DFT results

| compound | space group | measured | functional | remark | result |
|---|---|---|---|---|---|
| SmScO3 | Pnma | static permittivity = 24 (capacitance at room temperature) | DFT-PBE | - | ε(0) 27.6 |
| CsGdCdSe3 | Cmcm | - | PBE0 | in its own antiferromagnetic order | net magnetization 0.00 μB/atom |
| B2 ZrCo | Pm-3m | - | PBE0 | - | spin magnetic moment μS on the zirconium atom 0.38 μB; spin magnetic moment μS on the cobalt atom 1.81 μB |
| chalcopyrite MnGeP2 | - | - | B3LYP | in its own antiferromagnetic order | net magnetization 0.00 μB/atom |
| Mo2BC | Cmcm | Debye temperature = 529 K (orthorhombic, polycrystal, calorimetric, computed per mole of Mo atoms, not per all atoms) | optB88-vdW | - | speed of sound for longitudinal waves 8.05 km/s; transverse sound velocity 4.58 km/s; Debye characteristic temperature 690 K |
| ICl | P2_1/c | - | BEEF-vdW | - | unit cell dimension a 12.659 angstrom; cell length b 4.822 angstrom; unit-cell edge length c 12.025 angstrom; angle between the a and c axes 114.45 deg |
| 2H-MoSe2 | - | bulk modulus = 45.7 GPa | BEEF-vdW, Reuss's bound, as under hydrostatic pressure | - | bulk modulus B0 13 GPa |
| CsSbS2 | P2_1/c | - | HSE06, corrected for spin-orbit coupling | - | calculated band-gap energy 2.60 eV |
| rock-salt CaTe | - | formation enthalpy = -65 kcal/mol (NaCl type, 298 K) | hybrid DFT (HSE06) | - | enthalpy of formation -1.84 eV per atom |
| hcp Sc | P6_3/mmc | C33 = 106.2 GPa (single crystal, 300 K), C44 = 27.2 GPa (α, close-packed hexagonal, single crystal, 300 K), C66 = 29.8 GPa (hcp, 300 K) | MS2 | - | elastic tensor component C33 118 GPa; elastic tensor component C44 39.6 GPa; elastic tensor component C66 34.6 GPa |
| D022 TaPd3 | I4/mmm | a = 3.89 Å (TiAl3 type (DO22)) | hybrid DFT (HSE06) | - | unit cell dimension a 3.883 angstrom; unit-cell edge length c 8.011 angstrom |
| CeWO4Cl | Pc | volume = 15.78 Å³/atom (298 K, diffraction) | r2SCAN+rVV10 | - | cell volume per atom 15.6 Å^3/atom |